* Ag, slab cut parallel to the (0001) plane, approximately 14 Å thick, with Ni on the outermost Ag sites: LDA mean density of states in a window of roughly ±0.2 eV centred on EF 1.217 states/eV per atom, electron spin polarization in an energy window around EF -70.42 %
* Mg₂ZnO₃ (magnesium zinc oxide) (P3̄m1, trigonal), Hᵢ×, 48 atoms per supercell, pure elements as reference: r²SCAN defect formation enthalpy ΔHf 3.5 eV
* B1 ZnO(001), film 8.5 angstroms in thickness: PBE+D3(BJ) valence band maximum below the vacuum level 5.1 eV [observed: ZnO (P63mc): ionisation energy 7.92 eV]
* alpha-Ta2C (P-3m1), neutral Ta interstitial, 27-atom cell: PBEsol mean density of states in a window of roughly ±0.4 eV centred on EF 0.330 states/eV per atom
* B2 AlPt (Pm3̄m, cubic): MACE-MPA-0 (machine-learned potential) formation energy -0.9 eV atom⁻¹ [observed: AlPt (P213): formation enthalpy -199.9 kJ/mol (quoted from the de Boer and Pretorius compilations)]
* AgCuAl2 (R3m), (11-20) surface, 4.3 Å film: vdW-DF (remark: doubtful: it includes the strain energy of another functional's geometry) surface formation energy 1.0 J m-2
* VO2(B) (C2/m), (100) surface, 17.2 Å film: r²SCAN (remark: doubtful: it includes the strain energy of another functional's geometry) surface formation energy 0.9 J m-2
* Al7BSb4As4 (Pm): r²SCAN mean density of states in a window of roughly ±0.4 eV centred on EF 0.045 states/eV per atom, energy relative to the composition-weighted average of B₂SbAs and Al₂SbAs in their R3m forms 110.5 meV/atom
* Y₂Al₃SnSi (yttrium aluminum tin silicide) (Cm, monoclinic): PET-OMAD-S (machine-learned potential) (remark: without LO-TO splitting) highest-frequency Γ mode without LO–TO splitting 325 cm-1
* Cd2SeTe (P4/nmm), (100) surface, 6.3 Å film: PBEsol work function 4.9 eV
* GaAlN₂ (gallium aluminum nitride) (P3m1, trigonal): HSEsol calculated max. energy gap near EF 3.833 eV, calculated energy gap between occupied and unoccupied states 3.833 eV
* SnHfSiO₆ (P2, monoclinic): HSE06@PBE calculated band gap 5.3 eV